DFT results

Task: estimate the r2SCAN result for Ti3TaIn2 (space group P4/mmm) (at 2.5 GPa) (remark: without LO-TO splitting).
Answer: top zone-centre optical mode 257 cm-1

Task: estimate the PBEsol result for Ti$_{2}$Ta$_{2}$N$_{3}$ (space group I4/mmm, No. 139).
Answer: lowest optical phonon frequency at Γ (imaginary shown as negative) 123.2 cm-1, ab-plane electron-phonon resistivity at room temperature 32.20 μΩ·cm, c-axis ρ$_{e}$-ph at room temperature 39.56 μΩ·cm, λ 0.672 and mean free path of electrons at room temperature 3.614 nm

Task: estimate the r2SCAN result for Si2Ge3C (space group Imm2) (at 5 GPa).
Answer: largest C–ligand distance in the first coordination shell 2.095 angstrom and relative volume change -4.327 %

Task: estimate the PBEsol result for Mg$_{2}$Sc$_{2}$Au$_{3}$Zn (space group P-4m2, No. 115).
Answer: density of states N(E) averaged over approximately E$_{F}$ ± 0.2 eV 0.510 states/eV per atom, arithmetic mean of the Voigt and Reuss shear moduli 40.96 GPa, Young's modulus (Voigt–Reuss–Hill average) 108.0 GPa, elastic stiffness constant C$_{11}$ 166.3 GPa, elastic stiffness constant C$_{12}$ 46.06 GPa and elastic stiffness constant C$_{13}$ 83.85 GPa

Q: What does MACE-MPA-0 (machine-learned potential) give for Mg$_{3}$TaN$_{3}$ (space group Cmcm, No. 63) (remark: without LO-TO splitting)?
A: The top zone-centre optical mode is 786 cm-1.

Q: What does r2SCAN give for Ta$_{2}$Mn$_{2}$IrRh$_{3}$ (space group Fmmm, No. 69) (remark: doubtful: it relaxed to a cell whose proportions differ from the given one's by over 8%)?
A: The net magnetic moment μ is 1.0 μB per atom.

Q: What does HSE06 give for BaCu2Sn (space group R-3m) (on the lattice of BaAu2Sn)?
A: The density of states N(E) averaged over approximately E$_{F}$ ± 0.2 eV is 0.221 states/eV per atom and the average band velocity magnitude at E$_{F}$ is 8.011 10⁵ m/s.

Q: What does PBEsol give for ceria (CeO2) (space group Fm-3m) (remark: without LO-TO splitting)?
A: The top zone-centre optical mode is 435 cm-1.
Experimentally, it has a highest zone-centre phonon of 465 cm⁻¹ (fluorite).

Q: What does PBEsol+DMFT give for CaLaRhPt (space group Amm2)?
A: The largest lasting magnetic moment of any d shell in the paramagnetic regime is 0.041 μ_B, the largest unscreened (instantaneous) d-shell local moment is 1.109 μ_B and the quasi-particle mass in units of the bare band mass is 1.044.

Q: What does mBEEF give for hexagonal cadmium sulfide (at 3 GPa)?
A: The theoretical band gap is 2.0 eV.
Measurements on CdS (greenockite, P63mc) at ambient pressure find a band gap of 2.4 eV.

Task: estimate the HSE06 result for Hf$_{3}$NbBi$_{2}$P$_{2}$ (space group P3m1, No. 156).
Answer: theoretical band gap 0.0 eV

Task: estimate the HISS result for BaCuGe (space group P-6m2, No. 187).
Answer: density of states N(E) averaged over approximately E$_{F}$ ± 0.2 eV 0.413 states/eV per atom and average band velocity magnitude at E$_{F}$ 6.199 10⁵ m/s

Task: estimate the HSE06 result for TaCoIr$_{2}$ (space group I-4m2, No. 119) (remark: without LO-TO splitting).
Answer: top zone-centre optical mode 203 cm-1

Task: estimate the HSE06 result for D022 TaNi3 (space group I4/mmm) (+1.2% biaxial strain in the (100) plane).
Answer: lowest optical phonon frequency at Γ (imaginary shown as negative) 156.6 cm-1

Q: What does PET-OMat-S (machine-learned potential) give for RhNiCuIn (space group F-43m, No. 216)?
A: The volume is 14 Å^3/atom.

Task: estimate the HSE06 result for YPd$_{2}$Ge$_{2}$ (space group I4/mmm, No. 139) (+1% [100] uniaxial strain, lateral dimensions fixed).
Answer: lowest optical phonon frequency at Γ (imaginary shown as negative) 77.66 cm-1

Task: estimate the LDA result for Sn4TiS4Se6 (space group P3m1) (remark: doubtful: it includes the strain energy of another functional's geometry).
Answer: E$_{form}$ -0.5 eV atom⁻¹

Task: estimate the r2SCAN result for BaSr$_{2}$Tl$_{3}$S$_{3}$Cl$_{3}$ (space group Cm, No. 8) (ε$_{biax}$ = +2% in the (001) plane, all other strains zero).
Answer: lowest optical phonon frequency at Γ (imaginary shown as negative) 39.00 cm-1, mean high-frequency relative permittivity 4.035 and directionally averaged long-wavelength refractive index 2.009

Task: estimate the HSE06 result for BeHg$_{4}$SSe$_{4}$ (space group R3m, No. 160).
Answer: theoretical E$_{g}$ (direct) 0.311 eV and hole effective mass (harmonic mean over directions) 0.102 m_0

Task: estimate the SOGGA result for AgCu$_{2}$Sn (space group Amm2, No. 38).
Answer: density of states N(E) averaged over approximately E$_{F}$ ± 0.2 eV 0.259 states/eV per atom

Task: estimate the SOGGA result for PdKCsGe2 (space group P-6m2) (-1% biaxial strain in the (10-10) plane).
Answer: volume 40 Å^3/atom

Task: estimate the r2SCAN result for AgAuBi2O4 (space group C2/m).
Answer: hole effective mass (harmonic mean over directions) 1.533 m_0, maximum zone-centre phonon frequency ω$_{max}$ of the modelled cell 652.1 cm-1 and mixing energy relative to AuBiO$_{2}$ and AgBiO$_{2}$ in the C2/m structure -6.011 meV atom⁻¹

Q: What does MACE-MPA-0 (machine-learned potential) give for CaMnRhP$_{2}$ (space group I-4m2, No. 119) ([100] axis strained uniaxially by +1%)?
A: The lowest optical phonon frequency at Γ (imaginary shown as negative) is 143.8 cm-1.

Q: What does r2SCAN give for CaSiP$_{2}$ (space group I-42d, No. 122)?
A: The volume is 22 Å^3/atom.

Task: estimate the HSE06 result for Sc$_{3}$RhNi$_{2}$ (space group P4/mmm, No. 123).
Answer: density of states N(E) averaged over approximately E$_{F}$ ± 0.2 eV 0.437 states/eV per atom

Q: What does r2SCAN give for Zr$_{2}$AuB$_{2}$ (space group Cmmm, No. 65) (at the lattice parameters of Ti$_{2}$AuB$_{2}$)?
A: The room-temperature resistivity is 14 μΩ·cm.

Q: What does HSE06 give for BaAu$_{2}$SiTe$_{4}$ (space group I222, No. 23)?
A: The theoretical E$_{g}$ (direct) is 1.025 eV and the hole effective mass (harmonic mean over directions) is 0.408 m_0.

Q: What does HSE06 give for In$_{4}$GaP$_{5}$ (space group Imm2, No. 44)?
A: The theoretical E$_{g}$ (direct) is 1.554 eV.
Experiment gives Ga0.2In0.8P (alloy, F-43m) a band gap of 1.54 eV (single crystal, 300 K, direct, absorption).

Q: What does GAM give for WPtNi (space group P4/nmm, No. 129)?
A: The E$_{form}$ is 0.0 eV atom⁻¹.

Q: What does LDA give for In$_{3}$SeS (space group P2/m, No. 10)?
A: The E$_{form}$ is -0.4 eV atom⁻¹.

Task: estimate the PBEsol result for Fr2Li3Br5 (space group C2/m).
Answer: mean high-frequency relative permittivity 3.081 and directionally averaged long-wavelength refractive index 1.755

Task: estimate the LDA result for BaCu$_{2}$Al (space group R-3m, No. 166) (+2.25% [0001] uniaxial strain, lateral dimensions fixed).
Answer: lowest optical phonon frequency at Γ (imaginary shown as negative) 57.55 cm-1